Calculations on the Mn-Fe-Co-Ni compound MnFeCo3Ni3 in P4mm, #99 with PBEsol yield a lattice constant a of 3.483 Å and a lattice constant c of 6.959 Å.
Calculations on the (010) surface of Ge2STe in Cm (8.1 Å film) with PBE yield an ionization energy of 4.95 eV.
With WC, we obtain for the (010) facet of Nb-W compound NbW in Cmmm, #65 (9.0 Å thin film) (remark: doubtful: it includes the strain energy of another functional's geometry) a surface energy of 2.87 J/m2.
Calculations on La_{Ca} (5-fold site) in Ca2Mg4AsN3 in P1, #1 (1 out of 6) with r2SCAN+D3(BJ)-ATM yield a net spin moment of the cell of 1 μB and a largest spin moment on one atom of 0.063 μB.
With PBE, we obtain for a (0001) thin film of Au-Ag compound AuAg3 (approx. thickness 7 Å, In instead of the outermost Ag) a mean distance to the nearest neighbour of 2.925 Å, a height between the outermost atoms of 5.273 Å and a distance from a replaced site to the nearest atom of the rest of the film of 2.929 Å.
Calculations on Ge_{Al} in beta-NiAl (1 out of 16) with LDA yield a substitution energy of 0.97 eV.
With PBE+D3, we obtain for the (11-20) surface of MgGeN2 in P3m1 (8.0 Å film) (remark: doubtful: it includes the strain energy of another functional's geometry) a surface energy of 1.46 J/m2.
Calculations on Hf5C2N3 in C2/m, #12 with r2SCAN yield a density of states within about 0.4 eV of the Fermi level of 0.210 states/eV per atom.
Calculations on neutral V_{Zr} (6-fold site) in Zr3Ta3Al2C4 (zirconium tantalum aluminum carbide) in P-3m1, #164 (36-atom supercell, referenced to the pure elements) with PBEsol yield a formation energy of 6.36 eV.
With PBEsol, we obtain for Zn substituting for In (site 2 of 6) in In6N5P in P3m1 (1 in 24) a lattice constant a of 3.591 Å, a lattice constant c of 17.93 Å, a mean distance from the doped site to its 4 nearest neighbours of 2.084 Å and a change in volume per atom of -1.045 %.
With rev-vdW-DF2, we obtain for Pb2Zr2Se5S in Pm a formation energy of -0.99 eV/atom.
With rigid-ion Morse (force field), we obtain for θ-Al2O3 a volume of 8.9 Å³/atom. When Al2O3 (C2/m) is measured, the volume is 9.37 Å³/atom (diffraction).
Calculations on neutral V_{Bi} (site 2 of 2) in ScBi2FeO6 (scandium bismuth iron oxide) in R3, #146 (simulation box of 30 atoms) with PBEsol (remark: not the ground state; doubtful: the cell may not be fully relaxed) yield a mean outward shift of the defect site's first shell of neighbours of 0.354 Å and a largest shift of a host atom of 0.845 Å.
With PET-MAD-S 1.6 (machine-learned potential), we obtain for ordered In0.75Ga0.25N in P-43m, #215 a transverse speed of sound in a polycrystal of 3.098 km/s and an elastic Debye temperature of 423.6 K.
With PBEsol, we obtain for the (100) facet of SnSb (tin antimonide) in I-4m2, #119 (8.9 Å thin film) a surface energy of 0.39 J/m2.
With PBEsol, we obtain for the (010) facet of GeZrO4 in Cmmm, #65 (6.7 Å thin film) a computed smallest direct gap of 1.841 eV.
With PBE, we obtain for rocksalt ScSb in Fm-3m, #225 a density of states within about 0.2 eV of the Fermi level of 0.180 states/eV per atom and a mean Fermi velocity of 6.593 10⁵ m/s.
Calculations on the (11-20) facet of AgCuAl2O4 (silver copper aluminum oxide) in P-6m2, #187 (5.8 Å thin film) with PBE yield an ionization energy of 4.77 eV.
With r2SCAN, we obtain for Ti2NbN3 (titanium niobium nitride) in I4/mmm, #139 (remark: doubtful: it includes the strain energy of another functional's geometry) a formation energy of -1.70 eV/atom.
Calculations on a vanadium-for-Sn substitution in Cd2Sn2GeO8 in P-1, #2 (1 out of 4) with PBEsol (remark: doubtful: it relaxed to a cell whose proportions differ from the given one's by over 8%) yield a computed widest gap near the Fermi level of 1.256 eV and a computed gap between filled and empty levels of 0.000 eV.
Calculations on a 2D sheet of orthorhombic SnSe in Pnma, #62 (3 ML) with HSE06@PBE yield an ionization energy of 4.61 eV. In experiments on SnSe (orthorhombic (GeS-type, Pnma)), the ionisation energy is 4.92 eV ((100) face, XPS secondary cut-off).
Calculations on the (11-20) facet of CSi3 in R3m, #160 (6.7 Å thin film) with WC (remark: doubtful: it includes the strain energy of another functional's geometry) yield a surface energy of 1.17 J/m2.
With PET-OMAD-S (machine-learned potential), we obtain for the (100) facet of NbWSi4 (niobium tungsten silicide) in C2/m, #12 (8.0 Å thin film) a surface energy of 2.14 J/m2.
Calculations on the (010) surface of Ti2SiGe in C2/m (9.1 Å film) with LDA (remark: doubtful: it includes the strain energy of another functional's geometry) yield a surface energy of 1.95 J/m2.